| formula | space group | system | measured | theory | calculated band gap [eV] |
|---|---|---|---|---|---|
| Cd3Zn8 | C2/m | - | - | HISS | 0.00 |
| NbSSe | P3m1 | - | - | rev-vdW-DF2 | 0.00 |
| C16H12N2O8PtS4 | P-1 | under an applied pressure of 2 GPa | - | DFT-LDA | 0.86 |
| Ba2WO5 | Pnma | under biaxial strain of +1.5% in the (001) plane, other dimensions fixed | unstrained Ba2WO5 (Pnma): band gap 3.9 eV (powder, UV-vis diffuse reflectance) | GGA-PBEsol | 2.78 |
| GdGaO3 | Pm-3m | - | - | TPSSh | 3.48 |
| Mn2P | P63/mmc | - | Mn2P (P-62m): band gap 0 eV (a metal, no gap) | DFT-LDA | 0.00 |
| Ag3Mn3VTe8 | R-3m | - | - | GGA-PBEsol | 0.00 |
| MnAu2 | C2/m | lattice fixed to that of MnPd2 | - | GGA-PBEsol | 0.00 |